First-principles data

Task: estimate the DFT (PBEsol) result for 3C-SiC (space group F4̄3m) (+2% biaxial strain in the (111) plane, other dimensions held) (remark: without LO-TO splitting).
Answer: highest Γ-point phonon frequency 769 cm^-1
As measured, unstrained SiC (3C (zinc blende), F-43m) has a highest zone-centre phonon of 797.5 cm⁻¹ (292 K, FTIR reflectance).

Task: estimate the PET-MAD-S 1.6 (machine-learned potential) result for ordered Ge₀.₅Si₀.₅O₂ (space group P2₁).
Answer: V/N 14.5 Å³/atom

Q: What does PET-MAD-S 1.6 (machine-learned potential) give for ordered Ta₀.₅Nb₀.₅P (space group P3m1)?
A: The V/N is 19.4 Å³/atom.

Q: What does DFT (PBEsol) give for BaPTe₃ (space group P2₁/c) (remark: doubtful)?
A: The hole eff. mass (directional harmonic avg.) is 0.701 m0.

Task: estimate the PET-MAD-S 1.6 (machine-learned potential) result for HfTi₂N₃ (space group P3̄m1).
Answer: modulus of rigidity (Hill average) 148.7 GPa, VRH Young's modulus 368.7 GPa, c11 416.6 GPa, c12 121.7 GPa, c13 161.3 GPa and c33 400.1 GPa

Task: estimate the DFT (PBE) result for Y2TaNbO8 (space group P-4m2).
Answer: theoretical E_gap 1.97 eV

Task: estimate the SevenNet-l3i5 (machine-learned potential) result for Sc₂InHf₂N₅ (space group R3̄m).
Answer: V/N 12.8 Å³/atom

Task: estimate the DFT (PBE) result for YTaO₄ (space group P2₁) (+3.38% shear strain between [001] and [010]).
Answer: electron band mass 1.61 m0

Task: estimate the PET-MAD-S 1.6 (machine-learned potential) result for ordered Hf₀.₅Zr₀.₅N (space group Pmma).
Answer: V/N 11.8 Å³/atom

Task: estimate the DFT (PBE) result for TaMo (space group R3̄m).
Answer: V/N 17.4 Å³/atom

Task: estimate the PBE+D3(BJ) result for GaS (space group F4̄3m).
Answer: E_form -0.28 eV/atom
When GaS (P63/mmc) is measured, the formation enthalpy is -210 kJ/mol (298 K, thermochemical tables).

Q: What does GFN1-xTB (tight binding) give for zinc-blende InP (space group F-43m)?
A: The V/N is 26.7 Å³/atom.
Measurements on InP (F-43m) find a volume of 25.41 Å³/atom (diffraction).

Task: estimate the DFT (PBEsol) result for CsCu₂Br₃ (space group Cmcm) (+1% uniaxial strain along [010]).
Answer: electron band mass 0.31 m0

Task: estimate the HSE06@PBE result for ordered Mg₀.₂₅Zn₀.₇₅Te (space group P3m1).
Answer: theoretical E_gap 1.99 eV
In experiments on Mg0.25Zn0.75Te (alloy, F-43m), the band gap is 2.4 eV (UV-vis-NIR transmittance).

Task: estimate the DFT (r2SCAN) result for V₃B₄ (space group Immm) (-1% biaxial strain in the (010) plane).
Answer: longest B–neighbour distance in the first coordination sphere 1.741 Å and relative change in the (010) interplanar spacing 0.567 %

Q: What does HSE06@PBE give for TlSrLaWO₆ (space group F4̄3m)?
A: The theoretical E_gap is 3.56 eV.

Task: estimate the PBE+D3(BJ) result for InTe (space group R3m).
Answer: ρ 5.722 g/cm^3, mean nearest-neighbor separation 2.825 Å, unit-cell parameter a 4.324 Å, unit-cell parameter c 26.07 Å and d_min(In–any atom) 2.789 Å
When InTe (tetragonal, I4/mcm) is measured, the density is 6.29 g/cm³.

Task: estimate the DFT (PBEsol) result for ThFe₄Al₈ (space group I4/mmm) (+0.75% uniaxial strain along [110]).
Answer: total magnetic moment per atom 0.39 μ_B/atom

Task: estimate the DFT (PBEsol) result for LuGaO₃ (space group P6₃/mmc) (-2.4% uniaxial strain along [1-100]).
Answer: unit-cell parameter a 3.362 Å, unit-cell parameter c 11.68 Å, ρ 8.375 g/cm^3, mean nearest-neighbor separation 1.977 Å, d_min(Ga–first shell) 1.918 Å and longest Ga–neighbour distance in the first coordination sphere 1.961 Å
Experimentally, unstrained LuGaO3 (phase not stated) has a density of 8.8 g/cm³.

Task: estimate the DFT-LDA result for SnMoSe₄ (space group P6̄m2) (on the lattice of SnMoS4).
Answer: theoretical E_gap 0.00 eV

Q: What does PBE+D3(BJ) give for beta-Si₃N₄ (started as P63) (remark: doubtful: it includes the strain energy of another functional's geometry)?
A: The E_form is -1.21 eV/atom.
In the lab, it shows a formation enthalpy of -828 kJ/mol, or -1.226 eV/atom (powder, 298.15 K, fluorine combustion calorimetry).

Q: What does DFT (PBE) give for Ba₂PbSnO₆ (space group Fm3̄m) (remark: doubtful)?
A: The polycrystalline P-wave velocity is 5.336 km s⁻¹, the transverse sound velocity vt of the polycrystalline aggregate is 3.137 km s⁻¹ and the elastic Debye temperature θD is 414.3 K.

Task: estimate the PET-OMat-S (machine-learned potential) result for FeCo₆Pt (space group P4/mmm) (-1.5% biaxial strain in the (110) plane).
Answer: total energy per atom referenced to zero strain 5.075 meV per atom and half-trace of the in-plane stress tensor (compression negative) -4.518 GPa

Q: What does rigid-ion Morse (force field) give for Zn₂TiSnO₆ (space group C2/m)?
A: The min. optical phonon freq. at Γ (imag. as negative) is 106.9 cm^-1.